Simulation summary

When MnCoC₂O₆ [R3̄] is calculated with PET-OMat-S (machine-learned potential), the cell volume per atom is 10 Å3/atom.
In the lab, AlPO4 (I-4) shows a volume of 12.94 Å³/atom (diffraction). We ran PET-MAD-S 1.6 (machine-learned potential) on aluminium orthophosphate [I4̄] and found that its cell volume per atom is 15 Å3/atom.
As measured, C (Fd-3m) at ambient pressure has a volume of 5.67 Å³/atom (303 K, diffraction). We ran LDA on diamond (carbon) (at 6 GPa) and found that its cell volume per atom is 5 Å3/atom.
We ran PET-OMat-S (machine-learned potential) on NiC₃N₄ [I4̄2m] (at 4 GPa) and found that its cell volume per atom is 6 Å3/atom.
When Zr5CuPb3 [P63/mcm] (+1% biaxial strain in the (0001) plane) is calculated with EAM (force field) (remark: doubtful: it relaxed to a cell whose proportions differ from the given one's by over 8%), the cell volume per atom is 26 Å3/atom.
In experiments on Na3SbS4 (P-421c), the volume is 23.39 Å³/atom (diffraction). When c-sodium tetrathioantimonate is calculated with PBEsol, the cell volume per atom is 22 Å3/atom.
When Hf2N [P42/mnm] is calculated with CHGNet 0.3.0 (machine-learned potential), the cell volume per atom is 16 Å3/atom.
We ran PBEsol on HfZrCN [R3m] and found that its cell volume per atom is 12 Å3/atom.